First-principles data

When orthorhombic bismuth oxysulfide [Amm2] is calculated with r2SCAN+rVV10, the density is 8.46 g/cm³, the energy above competing phases is 57 meV/atom and the cohesive energy is 3.83 eV/atom.
When PbI2 [Cmcm] is calculated with GGA-PBE, the density is 5.30 g/cm³, the energy above competing phases is 119 meV/atom and the cohesive energy is 2.41 eV/atom. Experimentally, PbI2 (P-3m1) has a cohesive energy of 139.7 kcal/mol, or 2.019 eV per atom. Experimentally, PbI2 (hexagonal, layered, P-3m1) has a density of 6.2 g/cm³.
We ran r²SCAN on rhombohedral Ni₂MnRhO₆ [R3] and found that its volume is 9.6 Å³/atom.
We ran r²SCAN on monoclinic KCrSnO₄ [Pm] and found that its volume is 14.8 Å³/atom.
We ran r2SCANh on monoclinic La₂Ta₂N₅F [Cm] and found that its formation energy is -1.95 eV/atom.
We ran r2SCAN+U on cubic ZnCoCr₄O₈ [F4̄3m] and found that its magnetic moment is 0.21 μB/atom.
When rocksalt yttrium antimonide [Fm3̄m] (spin-paired calculation) is calculated with GGA-PBE, the volume is 29.9 Å³/atom. In the lab, YSb (Fm-3m) shows a volume of 29.28 Å³/atom (diffraction).
We ran r²SCAN on kesterite copper zinc germanium sulfide [I4̄] and found that its shear modulus is 38 GPa and its Young's modulus is 98 GPa.
When hexagonal BaV₂F₆ [P6₃/mcm] is calculated with r²SCAN, the formation energy is -3.41 eV/atom.
We ran r2SCAN+rVV10 on RbLuCl4 [Pbcn] and found that its density is 3.29 g/cm³, its energy above competing phases is 32 meV/atom and its cohesive energy is 4.31 eV/atom.
When LiInSe2 [Pna21] is calculated with r2SCAN+rVV10, the magnetic moment is 0.00 μB/atom.
When tetragonal indium(I) chloride [P4/nmm] is calculated with r²SCAN, the formation energy is -0.95 eV/atom. In experiments on InCl (cubic, P213), the formation enthalpy is -186.2 kJ/mol (298 K).
We ran GGA-PBE on Ag2BaTiS4 [Fddd] and found that its computed band gap is 1.15 eV.
We ran r2SCAN+U on Ca2Fe7O11 [C2/m] and found that its computed least direct gap is 0.80 eV.
When orthorhombic MnVSe₂ [Pnnm] is calculated with r²SCAN, the largest atomic moment is 4.30 μB, the magnetisation is 0.00 T and the lead of parallel spins over the best other order is -157 meV per magnetic atom.
When Li2MgGe [R-3m] is calculated with r²SCAN, the magnetic moment is 0.00 μB/atom.
When orthorhombic Ti₂MnSi₂ [Immm] is calculated with r²SCAN, the volume is 14.5 Å³/atom.
When Li3VO4 [P-43m] is calculated with r²SCAN, the density is 2.70 g/cm³ and the cohesive energy is 5.12 eV/atom.
When rhombohedral CaAl₂P₂ [R3̄m] is calculated with HSE, the magnetic moment is 0.00 μB/atom.
When tetragonal YCu₂O₄ [I4₁/a] is calculated with r²SCAN, the formation energy is -1.91 eV/atom.
When Cs2InBSe5 [Cc] is calculated with HSE, the computed band gap is 2.99 eV.
We ran r2SCAN+D3 on monoclinic MgCl₂·2H₂O [C2/m] and found that its formation energy is -1.50 eV/atom. When MgCl2·2H2O (C2/m) is measured, the formation enthalpy is -305.86 kcal/mol for MgCl2(H2O)2 (298 K).
We ran PBEsol, harmonic on rhombohedral RbNa₂ScF₆ [R3c] and found that its lowest optical phonon at Γ (negative if imaginary) by PBEsol is 32 cm⁻¹, its highest phonon at Γ without the LO shift by PBEsol is 564 cm⁻¹, its lowest phonon among the waves that double the cell (negative if imaginary) by PBEsol is 40 cm⁻¹, its most imaginary phonon (negative, or 0 if there is none) by PBEsol is 0 cm⁻¹, its top of the phonon spectrum by PBEsol is 564 cm⁻¹ and its mean phonon frequency by PBEsol is 217 cm⁻¹.
We ran HSEsol on CsTlTiO3 [P4/nmm] and found that its computed least direct gap is 3.30 eV, its density is 6.68 g/cm³ and its energy above competing phases is 55 meV/atom.